r2SCAN gives B2 RuAl (Pm-3m) a ρ_ph(300 K) in the ab plane of 6.907 micro-ohm cm, a phonon-induced electrical resistivity in the c direction at 300 K of 6.883 micro-ohm cm, a dimensionless electron–phonon coupling λ_el-ph of 0.390 and an electronic mean free path at T = 300 K of 8.742 nm. As measured, it has a resistivity of 14.3 μΩ cm (polycrystal, 300 K, van der Pauw).

PBEsol predicts that AuIn2 (Fm-3m) (+1.6% biaxial strain in the (001) plane) has a ρ_ph(300 K) in the ab plane of 7.921 micro-ohm cm, a phonon-induced electrical resistivity in the c direction at 300 K of 8.590 micro-ohm cm, a dimensionless electron–phonon coupling λ_el-ph of 0.410 and an electronic mean free path at T = 300 K of 14.66 nm. Experiment gives unstrained AuIn2 (Fm-3m) a resistivity of 6.3 μΩ cm (273 K).

r2SCAN gives NbTiCN (P3m1) (on the lattice of NbWCN) (remark: doubtful) a ρ_ph(300 K) in the ab plane of 76.15 micro-ohm cm, a phonon-induced electrical resistivity in the c direction at 300 K of 168.9 micro-ohm cm, a dimensionless electron–phonon coupling λ_el-ph of 0.976 and an electronic mean free path at T = 300 K of 1.450 nm.

PBEsol gives MAX-phase Ti2AlN (-1% biaxial strain in the (0001) plane) a ρ_ph(300 K) in the ab plane of 15.61 micro-ohm cm, a phonon-induced electrical resistivity in the c direction at 300 K of 21.60 micro-ohm cm, a dimensionless electron–phonon coupling λ_el-ph of 0.242 and an electronic mean free path at T = 300 K of 9.186 nm. Measurements on unstrained Ti2AlN (MAX phase, P63/mmc) find a resistivity of 25 μΩ cm (300 K, residual resistivity ratio 8.5). Measurements on unstrained Ti2AlN (P63/mmc) find a resistivity of 25 μΩ cm (ceramic).

PBEsol gives TaN (P-62m) a ρ_ph(300 K) in the ab plane of 10.61 micro-ohm cm, a phonon-induced electrical resistivity in the c direction at 300 K of 10.84 micro-ohm cm, a dimensionless electron–phonon coupling λ_el-ph of 0.113 and an electronic mean free path at T = 300 K of 33.52 nm. When TaN (P-62m) is measured, the resistivity is 128 μΩ cm (ε).

PBEsol predicts that SrAl2Si2 (#164) (remark: doubtful) has a ρ_ph(300 K) in the ab plane of 42.92 micro-ohm cm, a phonon-induced electrical resistivity in the c direction at 300 K of 111.6 micro-ohm cm, a dimensionless electron–phonon coupling λ_el-ph of 0.214 and an electronic mean free path at T = 300 K of 13.25 nm.

r2SCAN predicts that hcp Li (#194) has a ρ_ph(300 K) in the ab plane of 9.257 micro-ohm cm, a phonon-induced electrical resistivity in the c direction at 300 K of 8.764 micro-ohm cm, a dimensionless electron–phonon coupling λ_el-ph of 0.363 and an electronic mean free path at T = 300 K of 11.69 nm. Measurements on Li (bcc, Im-3m) find a resistivity of 9.28 μΩ cm (293 K). Measurements on Li (phase not stated) find an electron–phonon coupling constant of 0.45 (point-contact (transport-like) lambda, free-electron model, point-contact spectroscopy).

r2SCAN gives AlWC2 (#187) a ρ_ph(300 K) in the ab plane of 8.432 micro-ohm cm, a phonon-induced electrical resistivity in the c direction at 300 K of 9.553 micro-ohm cm and an electronic mean free path at T = 300 K of 16.60 nm.

PBEsol predicts that Nb3VN4 (#187) has a ρ_ph(300 K) in the ab plane of 19.73 micro-ohm cm, a phonon-induced electrical resistivity in the c direction at 300 K of 24.65 micro-ohm cm, a dimensionless electron–phonon coupling λ_el-ph of 0.218 and an electronic mean free path at T = 300 K of 10.04 nm.

PBEsol gives Pd (Fm-3m) (+0.75% biaxial strain in the (001) plane) a ρ_ph(300 K) in the ab plane of 8.271 micro-ohm cm, a phonon-induced electrical resistivity in the c direction at 300 K of 8.518 micro-ohm cm, a dimensionless electron–phonon coupling λ_el-ph of 0.348 and an electronic mean free path at T = 300 K of 7.438 nm. Experiment gives unstrained Pd (Fm-3m) a resistivity of 10.8 μΩ cm (bulk value).

r2SCAN predicts that Nb2AlC MAX phase (#194) has a ρ_ph(300 K) in the ab plane of 11.84 micro-ohm cm, a phonon-induced electrical resistivity in the c direction at 300 K of 60.12 micro-ohm cm, a dimensionless electron–phonon coupling λ_el-ph of 0.345 and an electronic mean free path at T = 300 K of 8.997 nm. Experimentally, it has a resistivity of 29.4 μΩ cm (ceramic) and a resistivity of 39 μΩ cm (295 K).

PBEsol gives TiAu (P4/nmm) (on the lattice of TiCu) a ρ_ph(300 K) in the ab plane of 7.606 micro-ohm cm, a phonon-induced electrical resistivity in the c direction at 300 K of 17.50 micro-ohm cm, a dimensionless electron–phonon coupling λ_el-ph of 0.192 and an electronic mean free path at T = 300 K of 13.12 nm.